First-principles data

ordered PtS$_{0.5}$Se$_{1.5}$ (Pm, no. 6), two-dimensional crystal, 2 layers by r2SCAN+D3(BJ) -> theoretical band gap 0.73 eV
polar orthorhombic HfO$_{2}$ (Pca2$_{1}$, no. 29) by PBE -> theoretical minimum direct band gap 4.686 eV; vs experimental value: HfO2 (phase not stated): smallest direct gap = 5.9 eV
ZnCd$_{4}$MgS$_{6}$ (Pm, no. 6) by LDA -> volume per atom 22.7 Å^3/atom
SiGeO4 (P-421m), (100) surface, 8.7 Å film by HSE06@PBE -> theoretical minimum direct band gap 4.605 eV
Sn2GeSi (P3m1), under -0.75% of biaxial strain in the (0001) plane by r2SCAN -> theoretical gap between the highest occupied and lowest unoccupied levels 0.000 eV
RuCaBaO$_{4}$ (I4mm, no. 107) by PBE -> magnetic moment per atom 0.12 Bohr magnetons per atom
NbSiC$_{2}$ (P6$_{3}$mc, no. 186), (10$\bar{1}$0) surface, 5.5 Å film by SevenNet-l3i5 (machine-learned potential) -> γ$_{surf}$ 1.76 J/m²
AlGaO$_{3}$ (Cm, no. 8), neutral oxygen vacancy (VO) (next to 3 Al), 30-atom cell, from the pure elements by RPBE (remark: doubtful: it includes the strain energy of another functional's geometry) -> defect formation energy 6.07 eV
Mo$_{3}$Cr$_{3}$Si$_{2}$ (R32, no. 155) by PBE -> formation enthalpy -0.29 eV per atom
C54-TiSi$_{2}$ by r2SCAN -> DOS within ~0.4 eV of E$_{F}$ 0.332 states/eV per atom
TiYSi (P4/nmm, no. 129), (1 0 0) surface, 6.1 Å film by PBE -> work function Φ 3.52 eV
InAu$_{2}$Lu (Fm$\bar{3}$m, no. 225) by LDA -> DOS within ~0.4 eV of E$_{F}$ 0.380 states/eV per atom
SrIn2As2 (P63/mmc), (11-20) surface, 4.3 Å film by PBE -> ionization energy 3.72 eV
3R-GaSe by r2SCAN+rVV10 -> theoretical band gap 1.20 eV; vs experimental value: band gap = 2.0 eV
Ni$_{3}$Pd$_{2}$PtSi$_{3}$ (Amm2, no. 38), (0 1 0) surface, 10.5 Å film by PBEsol -> work function Φ 4.85 eV
gamma-AlLiO$_{2}$, (0 0 1) surface, 9.4 Å film by HSE06 -> theoretical band gap 5.46 eV